| Crystal | Space group | Case | Method | Remark | Result | expt. |
|---|---|---|---|---|---|---|
| orthorhombic Ti3CN2 | #69 | - | PET-OMat-S (machine-learned potential) | - | energy relative to the ordered Cmmm structure 0.535 meV/atom | - |
| HCrO2 | Pmn21 | - | PBE+U | not the ground state | maximum spin magnetic moment on a single atom 2.906 Bohr magnetons | - |
| cubic TiBi | #225 | on the lattice of ScBi | MACE-MPA-0 (machine-learned potential) | without LO-TO splitting | highest optical phonon frequency at Γ 142 cm⁻¹ | - |
| rhombohedral Li2SnWTe6 | #146 | - | HSEsol | - | calculated band gap 0.00 eV | - |
| Sn2Te3S | Cm | -1.5% biaxial strain in the (010) plane | r2SCAN+D3(BJ) | - | d_max from Te to its first coordination shell 3.727 Å; strain perpendicular to the (010) plane 1.285 % | - |
| hexagonal GaTaC2 | #186 | - | DFT (PBE) | - | elastic stiffness constant C13 85.60 GPa; elastic stiffness constant C33 259.0 GPa; elastic stiffness constant C44 41.86 GPa; Voigt-Reuss-Hill Poisson ratio ν_VRH 0.325; polycrystalline longitudinal elastic wave velocity vl 5.399 km s⁻¹; isotropic aggregate VS 2.748 km s⁻¹ | - |
| BaBi2 | P6/mmm | - | LAK | doubtful | electronic density of states near the Fermi level (within about 0.2 eV) 0.659 states/eV per atom; avg. Fermi velocity vF 5.603 10⁵ m/s | - |
| monoclinic HfVO4 | #7 | +2% biaxial strain in the (001) plane | DFT (PBEsol) | - | d_max from V to its first coordination shell 2.276 Å; strain perpendicular to the (001) plane -1.648 % | - |
| hexagonal VRuSi | #189 | - | DFT (PBE) | - | calculated band gap 0.00 eV | - |
| CuSnO2 | P4/nmm | - | MACE-MPA-0 (machine-learned potential) | - | frequency of the lowest Γ-point optical mode (negative values denote imaginary frequencies) 32.84 cm⁻¹ | - |
| Ga4PAs2Sb | Pmm2 | - | PBE+D4 | doubtful: it includes the strain energy of another functional's geometry | ΔEf -0.23 eV atom⁻¹ | - |
| monoclinic GeSi3 | #10 | +1.6% biaxial strain in the (001) plane | GFN1-xTB (tight binding) | doubtful: the gap is so narrow that the bands may be crossed or inverted | calculated band gap 0.10 eV | - |
| Co2RhNiP2 | P-62m | at 10 GPa | DFT (PBE) | - | net magnetic moment μ 0.06 μB/atom | - |
| tetragonal TiTaNbCo9 | #99 | - | revPBE+SOC | - | electronic density of states near the Fermi level (within about 0.4 eV) 1.099 states/eV per atom | - |
| orthorhombic GeZrO4 | #65 | +2% uniaxial strain along [010] | DFT (PBEsol) | - | a-axis length 6.549 Å; unit-cell edge length b 6.812 Å; length of lattice vector c 3.047 Å; calculated density 5.567 g/cm^3; mean nearest-neighbour (NN) spacing 1.948 Å; d_min(Ge–first shell) 1.897 Å | - |
| trigonal HfSSe | #156 | - | rev-vdW-DF2 | - | ΔEf -1.60 eV atom⁻¹ | - |
| monoclinic Sr2RuNbO6 | #12 | -0.8% biaxial strain in the (001) plane | RPBE | - | net magnetic moment μ 0.10 μB/atom | - |
| tetragonal PbSnF2Br2 | #99 | on the lattice of PbSnF2Cl2 | DFT (PBE) | - | calculated lowest direct band-gap energy E_dir 2.206 eV | - |
| yavapaiite-type BaMoP2O8 | - | +2% uniaxial strain along [001] | DFT (PBEsol) | - | mean atomic volume 14.4 Å^3/atom | unstrained BaMoP2O8 (C2/m): volume = 14.06 Å³/atom (diffraction) |
| rhombohedral InSbSe3 | #160 | -1.5% biaxial strain in the (0001) plane | DFT-LDA | doubtful: the gap is so narrow that the bands may be inverted | hole conductivity effective mass (directional harmonic mean) 0.297 m_0 | - |
| trigonal MoReS3Se | #156 | -1.5% biaxial strain in the (0001) plane | r2SCAN meta-GGA | - | electronic density of states near the Fermi level (within about 0.2 eV) 0.334 states/eV per atom | - |
| monoclinic RbInBr4 | #14 | - | PET-OMat-S (machine-learned potential) | - | incompressibility 13 GPa | - |
| ferruccite (NaBF4) | Cmcm | +1.2% shear strain between [010] and [001] | DFT-LDA | - | calculated lowest direct band-gap energy E_dir 8.646 eV | - |
| ZrMo5N6 | C2/m | - | DFT (PBE) | - | average nearest-neighbor distance at the 6-coordinate Mo site 2.186 Å | - |
| orthorhombic NaYZr2O6 | #25 | - | SevenNet-l3i5 (machine-learned potential) | - | mean atomic volume 15.4 Å^3/atom | - |
| HfTiN2O | Cm | +2.25% shear strain between [100] and [010] | DFT (PBEsol) | doubtful: the cells may differ in a second way, such as a distortion that only some of them made, so their differences needn't come from the stated change | hole conductivity effective mass (directional harmonic mean) 0.843 m_0; E(ε) − E(0) 1.075 meV/atom | - |
| B2 WMo | Pm-3m | - | DFT (PBE) | - | a-axis length 3.169 Å; calculated density 14.60 g/cm^3; mean nearest-neighbour (NN) spacing 2.745 Å; d_min(W–first shell) 2.745 Å; d_max from W to its first coordination shell 2.745 Å | - |
| rhombohedral BAlPBi | #160 | at 4 GPa | DFT (PBEsol) | - | electronic density of states near the Fermi level (within about 0.2 eV) 0.315 states/eV per atom; avg. Fermi velocity vF 9.360 10⁵ m/s | - |
| orthorhombic SrCa3Zn2N4 | #38 | +0.75% biaxial strain in the (001) plane | DFT-LDA | - | hole conductivity effective mass (directional harmonic mean) 0.757 m_0 | - |
| cubic HfScAuGa | #216 | - | PET-OMat-S (machine-learned potential) | without LO-TO splitting | highest optical phonon frequency at Γ 194 cm⁻¹ | - |
| InAlPSb | Pmm2 | +2% biaxial strain in the (001) plane | DFT (PBE) | - | calculated lowest direct band-gap energy E_dir 0.247 eV | - |
| rhombohedral Cd2SnGeO6 | #146 | +2.4% biaxial strain in the (0001) plane | DFT-LDA | doubtful | hole conductivity effective mass (directional harmonic mean) 2.733 m_0 | - |